Formula & Symmetry & System & observed & Functional & Calculated minimum direct energy gap [eV] \\
\hline
MgO6Ta2 & P42/mnm & - & optical gap 4.28 eV (at an unstated temperature, from the absorption edge in transmission, on a single crystal) & HSE06@PBE & 4.815 \\
galena (PbS) & - & biaxially strained by +1.5% in the (001) plane & unstrained PbS (rocksalt, Fm-3m): smallest direct gap 0.41 eV (300 K, direct) & GW (G0W0@PBE) & 0.882 \\
SSn & Fm-3m & using the PbS cell parameters & unstrained SSn (orthorhombic, Pnma): smallest direct gap 1.3 eV & PBEsol & 0.361 \\
GeO4Zr & I-4m2 & biaxially strained by -1.5% in the (110) plane & - & HSE06@PBE & 5.084 \\
pyrite-type MgTe2 & Pa-3 & +3% biaxial strain in the (111) plane, other dimensions held & - & HSE06@PBE & 1.853 \\
2H-CuGaO2 & P63/mmc & - & CuGaO2 (Pna21): optical gap 1.47 eV (at an unstated temperature, by diffuse reflectance, on a powder) & r2SCAN & 2.363 \\
LiNbO3 & P21/c & uniaxial strain ∥ [100]: -2.25% & unstrained LiNbO3 (R3c): smallest direct gap 4.12 eV (optical absorption) & PBEsol & 3.442 \\
CsPt2Se3 & R-3m & biaxially strained by -1% in the (10-10) plane & - & LDA & 0.882 \\
YVN2Br2 & R3m & at 1.5 GPa & - & r2SCAN+rVV10 & 1.360 \\
cubic BaO3Zr & - & uniaxial strain ∥ [111]: +1.2% & unstrained BaO3Zr (cubic perovskite, Pm-3m): smallest direct gap 5.3 eV (Γ-Γ) & GW (G0W0@PBEsol) & 4.921 \\
GeHfO4 & Cmmm & under +3.6% shear between [001] and [100] & - & HSEsol & 3.184 \\
SbFeO2F2 & C2/c & at 8 GPa & - & SCAN & 1.265 \\